DFT results

GaAlO₃ (R3m), +0.5% biaxial strain in the (0001) plane; rev-vdW-DF2; strain component in the direction normal to (0001): -1.470 %
aluminum antimonide (AlSb), +0.75% uniaxial strain along [111]; optB88-vdW; average volume per atom: 30.2 Å^3/atom; vs measured: unstrained AlSb (F-43m): volume 28.86 Å³/atom (diffraction)
LuAuGe (P6₃mc), at 8 GPa; r²SCAN (remark: doubtful); density of electronic states g(E) within roughly 0.2 eV on either side of the Fermi level: 0.106 states/eV per atom
AgScO₂ (P6₃/mmc); GGA-PBEsol; electron band mass: 0.58 m₀
hexagonal niobium diboride, at 4 GPa; r²SCAN; ρ_ab (phonon-limited, 300 K): 9.136 micro-ohm cm; c-axis electron-phonon resistivity at 300 K: 9.004 micro-ohm cm; electron-phonon coupling strength λ: 0.766; electron mean free path (EMFP) at 300 K: 7.214 nm; vs measured: NbB2 (C32, hexagonal, P6/mmm) at ambient pressure: resistivity 12 μΩ cm; NbB2 (P6/mmm) at ambient pressure: resistivity 32 μΩ cm (300 K), electron–phonon coupling constant 0.36 (polycrystal, by McMillan's formula, McMillan formula from calorimetric Tc and Debye temperature)
D022 VAl3 (I4/mmm), -2.4% uniaxial strain along [110]; GGA-PBEsol (remark: without LO-TO splitting); highest phonon wavenumber at q = 0 (without LO–TO splitting): 435 cm⁻¹
Ti₂CuAl (P4/mmm); r²SCAN; average volume per atom: 15.0 Å^3/atom
L12 TiPd₃, -0.8% uniaxial strain along [001]; DFT-LDA; Fermi velocity averaged over the Fermi surface: 2.611 10⁵ m/s; strain energy: 0.543 meV atom⁻¹; tension-positive uniaxial stress: -1.580 GPa
TiTaC₂ (P4/mmm); GGA-PBE; density of electronic states g(E) within roughly 0.2 eV on either side of the Fermi level: 0.299 states/eV per atom; Fermi velocity averaged over the Fermi surface: 6.783 10⁵ m/s
ZnTe (F-43m), +3% biaxial strain in the (001) plane, other dimensions held; GGA-PBE; strain energy: 14.25 meV atom⁻¹; mean in-plane normal stress in the tension-positive convention: 2.516 GPa
fluorite-type platinum dialuminide (Fm3̄m); rev-vdW-DF2; average volume per atom: 17.3 Å^3/atom; vs measured: volume 17.20 Å³/atom (diffraction)
LiAsCl₆ (R3̄); r²SCAN (remark: doubtful); electron band mass: 1.17 m₀
HfZrBSi (P4/mmm); r²SCAN; elastic stiffness c13: 43.28 GPa; elastic stiffness c33: 325.7 GPa; elastic stiffness c44: 48.24 GPa; ν_H: 0.270; polycrystalline longitudinal sound velocity: 5.595 km/s; polycrystalline transverse sound velocity: 3.143 km/s
AlB2-type ScB2 (P6/mmm); r²SCAN; ρλ perpendicular to the c-axis: 9.982 10⁻¹⁶ Ω m²; ρλ product along [001]: 12.05 10⁻¹⁶ Ω m²
aluminum monoiodide (AlI) (P6₃/mmc); WC; theoretical band-gap energy: 0.00 eV
titanium nitride (TiN); GGA-PBE; average volume per atom: 9.6 Å^3/atom; vs measured: volume 9.49 Å³/atom (diffraction)
Ga₂NP (Pmc2₁); PET-OMat-S (machine-learned potential); lattice thermal conductivity (κ_xx + κ_yy + κ_zz)/3 at 300 K: 47.11 W m-1 K-1; average κ_L at 300 K (isotopically pure): 48.53 W m-1 K-1
PtCaO₂ (R3̄m); GGA-PBEsol (remark: doubtful); Fermi velocity averaged over the Fermi surface: 1.853 10⁵ m/s
W₂RhAl₅ (P4/mmm); r²SCAN; density of electronic states g(E) within roughly 0.2 eV on either side of the Fermi level: 0.590 states/eV per atom; Voigt–Reuss–Hill shear modulus: 83.32 GPa; E_Hill: 216.1 GPa; elastic stiffness c11: 256.1 GPa; elastic stiffness c12: 169.7 GPa; elastic stiffness c13: 113.5 GPa
ordered Ga₀.₂₅Al₀.₇₅Sb₀.₅As₀.₅ (P4̄m2); PET-OMat-S (machine-learned potential) (remark: doubtful); lattice thermal conductivity (κ_xx + κ_yy + κ_zz)/3 at 300 K: 19.49 W m-1 K-1; lattice thermal conductivity perpendicular to the c axis at 300 K: 22.34 W m-1 K-1; κ_L,c(300 K): 13.78 W m-1 K-1; average κ_L at 300 K (isotopically pure): 19.73 W m-1 K-1
LiYS₂ (R3̄m); PET-OMAD-S (machine-learned potential); average volume per atom: 19.6 Å^3/atom
zinc-blende AlP (F-43m), -0.5% biaxial strain in the (001) plane; GW (G0W0@PBE); theoretical minimum direct band gap: 4.188 eV; vs measured: unstrained AlP (zincblende, F-43m): smallest direct gap 3.62 eV (298 K)
WTiCSi (Pmm2); GGA-PBEsol; lowest zone-center optical phonon frequency (negative if imaginary): 115.7 cm⁻¹
CoAl4 (I4/m); PBE+SOC; density of electronic states g(E) within roughly 0.2 eV on either side of the Fermi level: 0.465 states/eV per atom